Benchmark for C5H6AgClN2O4 (P-1)

Volume. Calculations give 10.68 Å³/atom with r2SCAN+rVV10. Measurements give 11.17 Å³/atom (113 K, diffraction).